{"formula": "SrMoIr", "sg": "P4/nmm", "xc": "MS-B86bl", "ΔH_f [eV atom⁻¹]": 0.03}
{"formula": "trigonal KCdBiCl6", "sg": "P312, no. 149", "xc": "HSE06", "C33 [GPa]": 12.97, "C44 [GPa]": 5.55, "ν_VRH": 0.320, "polycrystalline longitudinal sound velocity [km s⁻¹]": 2.595, "S-wave velocity of the polycrystalline material [km s⁻¹]": 1.336, "θ_D from the mean sound velocity [K]": 139.7}
{"formula": "cubic GaAsO4", "sg": "F-43m, no. 216", "xc": "r2SCAN", "static relative permittivity": 4.9}
{"formula": "orthorhombic LaRhC2", "sg": "Amm2, no. 38", "xc": "HSE06", "theoretical band gap E_g [eV]": 0.00}
{"formula": "orthorhombic In2PdClBr3", "sg": "Amm2, no. 38", "xc": "PBEsol", "Voigt–Reuss–Hill shear modulus [GPa]": 7.79, "VRH Young's modulus [GPa]": 19.88, "ν_VRH": 0.276, "polycrystalline longitudinal sound velocity [km s⁻¹]": 2.324, "S-wave velocity of the polycrystalline material [km s⁻¹]": 1.293, "θ_D from the mean sound velocity [K]": 136.3}
{"formula": "monoclinic Cs2KRbAg2P2", "sg": "Pm, no. 6", "xc": "r2SCAN", "remark": "doubtful", "electron effective mass [m0]": 0.41}
{"formula": "orthorhombic Sr3PdAs4", "sg": "Immm, no. 71", "case": "+2.4% isotropic strain within the (001) plane", "xc": "PBEsol", "lowest Γ-point phonon frequency excluding acoustic modes (imaginary reported as negative) [cm⁻¹]": 49.40}
{"formula": "SiPtO4", "sg": "I41md", "xc": "r²SCAN+rVV10", "ΔH_f [eV atom⁻¹]": -1.75}
{"formula": "cubic Co3MgC", "sg": "Pm-3m, no. 221", "case": "constrained to the Co3ZnC lattice", "xc": "TASK", "net magnetization [μ_B/atom]": 0.23}
{"formula": "Ta2W2Ti", "sg": "I4mm", "xc": "MACE-MPA-0 (machine-learned potential)", "remark": "without LO-TO splitting", "top zone-centre optical mode [cm⁻¹]": 234}
{"formula": "trigonal InGa3Te3S", "sg": "P3m1, no. 156", "case": "under 1.5 GPa pressure", "xc": "r²SCAN+D3(BJ)", "theoretical band gap E_g [eV]": 0.69}
{"formula": "tetragonal AgCuAl2Te4", "sg": "I-4, no. 82", "case": "+3% isotropic strain within the (100) plane", "xc": "PBEsol", "theoretical band gap E_g [eV]": 0.88}
{"formula": "rhombohedral Ir4Sb4TeSe3", "sg": "R3, no. 146", "xc": "PBEsol", "ΔH_f [eV atom⁻¹]": -0.44}
{"formula": "tetragonal Sc3In2Al", "sg": "P4/mmm, no. 123", "xc": "HSE06", "lowest Γ-point phonon frequency excluding acoustic modes (imaginary reported as negative) [cm⁻¹]": 73.71}
{"formula": "monoclinic Hg4Mg2SeTe5", "sg": "Cm, no. 8", "xc": "HSE06", "cell volume per atom [Å^3/atom]": 33.6}
{"formula": "Cd4HgTe5", "sg": "R3m", "xc": "PBEsol", "theoretical band gap E_g [eV]": 0.20, "measured": "Cd4HgTe5 (alloy, F-43m): band gap 1.05 eV (300 K, optical transmission)"}
{"formula": "cubic HfPdCu4", "sg": "F-43m, no. 216", "xc": "MACE-MPA-0 (machine-learned potential)", "lowest Γ-point phonon frequency excluding acoustic modes (imaginary reported as negative) [cm⁻¹]": 86.68}
{"formula": "SnGeSTe", "sg": "R3m", "case": "+0.8% biaxial strain in the (0001) plane", "xc": "PBEsol", "cell volume per atom [Å^3/atom]": 25.2}
{"formula": "tetragonal CaSeO4", "sg": "I-4, no. 82", "xc": "HSE06", "volumetric mass density [g/cm3]": 1.906, "mean nearest-neighbour (NN) spacing [Å]": 1.730, "unit-cell parameter a [Å]": 6.071, "unit cell dimension c [Å]": 8.653, "⟨d⟩ from the Ca site to its 4 NNs [Å]": 2.217, "measured": "CaSeO4 (tetragonal, I41/a): density 3.93 g/cm³"}
{"formula": "cubic TiCo2Sn", "sg": "Fm-3m, no. 225", "case": "constrained to the HfCo2Sn lattice", "xc": "PBEsol", "lowest Γ-point phonon frequency excluding acoustic modes (imaginary reported as negative) [cm⁻¹]": 169.9}
{"formula": "NiAs-type PtSn", "case": "+0.8% isotropic strain within the (11-20) plane", "xc": "WC", "remark": "without LO-TO splitting", "top zone-centre optical mode [cm⁻¹]": 185}
{"formula": "tetragonal Zr2ZnAl", "sg": "I4/mmm, no. 139", "xc": "rev-vdW-DF2", "DOS near E_F (about ±0.2 eV) [states/eV per atom]": 0.775, "avg. Fermi velocity v_F [10⁵ m/s]": 3.882}
{"formula": "chalcopyrite AgAlTe2", "case": "uniaxial strain ε = -0.8% along [110]", "xc": "WC", "theoretical lowest direct band-gap energy E_dir [eV]": 1.059, "measured": "unstrained AgAlTe2 (I-42d): band gap 2.27 eV (300 K, room-temperature measurement quoted from Tell et al.)"}
{"formula": "tetragonal NaBaSF", "sg": "P4/nmm, no. 129", "case": "uniaxial strain ε = +1.2% along [001]", "xc": "RS-DDH", "theoretical band gap E_g [eV]": 5.32}
{"formula": "Ca2InGaN2", "sg": "P4mm", "case": "at 3 GPa", "xc": "HSE06", "DOS near E_F (about ±0.2 eV) [states/eV per atom]": 0.106}
{"formula": "TiSiO4", "sg": "I-4", "xc": "LDA", "remark": "doubtful", "electron effective mass [m0]": 3.33}
{"formula": "Nb2GaC MAX phase", "xc": "PBEsol", "ρ(300 K) [uOhm cm]": 20.9}
{"formula": "dhcp Pd", "xc": "PBEsol", "ρ(300 K) [uOhm cm]": 15.9, "measured": "Pd (Fm-3m): resistivity 10.8 μΩ cm (293 K)"}
{"formula": "rhombohedral Cu2TeBr6", "sg": "R-3, no. 148", "case": "uniaxial strain ε = -2.4% along [1-100]", "xc": "optPBE-vdW", "cell volume per atom [Å^3/atom]": 29.7}
{"formula": "monoclinic KMgCuSe2", "sg": "P2/c, no. 13", "xc": "PBEsol", "remark": "without LO-TO splitting", "top zone-centre optical mode [cm⁻¹]": 331}
{"formula": "tetragonal Sc7InN8", "sg": "I4/mmm, no. 139", "xc": "PBEsol", "compression modulus [GPa]": 208}
{"formula": "trigonal Sr3SeTe2", "sg": "P-3m1, no. 164", "xc": "PBEsol", "remark": "without LO-TO splitting", "top zone-centre optical mode [cm⁻¹]": 164}